compound & case & functional & result & experimental value \\
\hline
TaS2 & sheet & LDA (VWN) & density of states within about 0.2 eV of the Fermi level 0.754 states/eV per atom & - \\
W & - & PBE+SOC & volume 16.2 Å³/atom & volume 15.85 Å³/atom (diffraction) \\